RhPtNiAl3 [P3m1], -4.5% biaxial strain in the (0001) plane by r2SCAN => resistivity times mean free path, ρλ (along c) 8.431 10⁻¹⁶ Ω m², energy relative to the unstrained cell 66.72 meV/atom, mean in-plane stress, positive in tension -18.07 GPa
BaSiF6 [R-3m] by HSE06 => lattice constant a 7.254 Å, lattice constant c 7.018 Å, density 4.353 g/cm³, mean distance to the nearest neighbour 1.834 Å, shortest distance from Ba to its first shell of neighbours 2.826 Å, longest distance from Ba to its first shell of neighbours 2.860 Å [measured: a = 7.185, c = 7.01 Å (298 K, X-ray powder diffraction), density = 4.29 g/cm³ (rhombohedral)]
Hg4RhNi [I4/mmm] by PBEsol => density 13.33 g/cm³, mean distance to the nearest neighbour 2.698 Å, lattice constant a 6.430 Å, lattice constant c 5.810 Å, mean distance from Hg to its 4 nearest neighbours 2.698 Å
BiInS3 [P21/m], -1.6% biaxial strain in the (010) plane by PET-OMat-S (machine-learned potential) => volume 25.9 Å³/atom
BaYCuSe3 [Cmcm] by WC => volume 25.2 Å³/atom
CaGe2Al2 [P4/nmm] by HSE06 => volume 21.2 Å³/atom [measured: CaGe2Al2 (P-3m1): volume = 21.68 Å³/atom (293 K, diffraction)]
LaMg6In2 [P4/mmm] by PBEsol+U => calculated band gap 0.00 eV
Cd2C [Fm-3m] by r2SCAN => lattice constant a 5.827 Å, density 7.950 g/cm³, mean distance to the nearest neighbour 2.523 Å, mean distance from Cd to its 4 nearest neighbours 2.523 Å
RbAgF6 [R-3m], at 1.5 GPa by PBEsol => calculated band gap 1.53 eV
emplectite (CuBiS2) by HISS => calculated band gap 1.60 eV [measured: band gap = 1.65 eV]
SrInAs [P3m1] by r2SCAN (remark: without LO-TO splitting) => highest zone-center phonon 169 cm-1
Sc2Al3AgSe8 [Imm2] by LDA => volume 22.2 Å³/atom